DFT results

Crystal, Symmetry, Case, Method, Remark, Result, lab value
Fe-Pt-Ni compound FePt2Ni3, #123, (001)-plane biaxial strain: -1%, PET-OMat-S (machine-learned potential), -, energy relative to the unstrained structure 1.698 meV atom⁻¹; mean biaxial stress (tension positive) -2.219 GPa, -
SiSbAsO7, P63, at 5 GPa, PBE, -, relative volume change -7.074 %, -
Na2Mn3TaO8 (sodium manganese tantalum oxide), #166, -, MACE-MPA-0 (machine-learned potential), not the ground state; without LO-TO splitting, highest phonon wavenumber at q = 0 (without LO–TO splitting) 669 cm⁻¹, -
GST124, #119, -, PBEsol, -, mean atomic volume 30.5 Å³ per atom, -
ordered NiSn0.75Si0.25, #6, -, r²SCAN, -, formation energy from the elements -0.19 eV per atom, -
VZr2N3 (vanadium zirconium nitride), #164, -, PET-OMAD-S (machine-learned potential), -, mean atomic volume 10.6 Å³ per atom, -
CuIn2Al3O8, Cm, -1.5% biaxial strain in the (001) plane, MACE-MPA-0 (machine-learned potential), -, energy relative to the unstrained structure 3.644 meV atom⁻¹; mean biaxial stress (tension positive) -3.434 GPa, -
MnPtSb (manganese platinum antimonide), #216, -, r²SCAN, -, ΘD (elastic) 232.2 K, -
HP3-silicon disulfide, -, (001)-plane biaxial strain: +1.5%, LDA, -, a 5.448 Å; c 8.497 Å; ρ 2.429 g cm⁻³; mean NN distance 2.133 Å; minimum first-shell distance around S 2.133 Å; longest center-to-vertex distance in the S coordination polyhedron 2.133 Å, "unstrained SiS2 (I-42d): a = 5.42, c = 8.718 Å (X-ray diffraction); unstrained SiS2 (orthorhombic, Ibam): density 2.02 g/cm³"
Ti-Ta-Ru compound TiTaRu2, #123, +0.5% uniaxial deformation along [001], PBE, -, "near-Fermi-level density of states (DOS, window half-width ≈ 0.2 eV) 0.833 states/eV per atom; average Fermi velocity 2.992 10⁵ m/s; energy relative to the unstrained structure 0.061 meV atom⁻¹; uniaxial tensile stress (negative in compression) 0.436 GPa", -
LaBiGa2O6 (lanthanum bismuth gallium oxide), #123, under an applied pressure of 6 GPa, mBJ, -, calculated band gap 3.47 eV, -
β-GaS, P63/mmc, "+2% biaxial strain in the (0001) plane, other dimensions held", HSE06@PBE, -, calculated Eg (direct) 2.002 eV, unstrained GaS (P63/mmc): smallest direct gap 3.05 eV
GaAlO3, R3c, -, r²SCAN, -, lowest zone-center optical phonon frequency (negative if imaginary) 196.0 cm⁻¹, -
PbSe, -, sheet, revPBE, -, calculated band gap 1.27 eV, -
ScGaN2, P4/mmm, -, PBEsol, -, lowest zone-center optical phonon frequency (negative if imaginary) 108.2 cm⁻¹, -
Fe-Mn-Pt compound Fe5Mn4Pt, #123, -, PET-OMat-S (machine-learned potential), -, lowest zone-center optical phonon frequency (negative if imaginary) 64.46 cm⁻¹, -